DFT results

- NiFe in R-3m: EAM (force field) V/N 11.3 A^3/atom; vs expt.: NiFe (P4/mmm): volume 11.49 Å³/atom (diffraction)
- SnIn in Imma: MACE-MPA-0 (machine-learned potential) V/N 27.4 A^3/atom
- NaAsF4 in Cmmm: PET-MAD-S 1.6 (machine-learned potential) V/N 14.1 A^3/atom
- ThSb2 in P4/nmm: PET-OMat-S (machine-learned potential) V/N 29.9 A^3/atom; vs expt.: volume 28.97 Å³/atom (diffraction)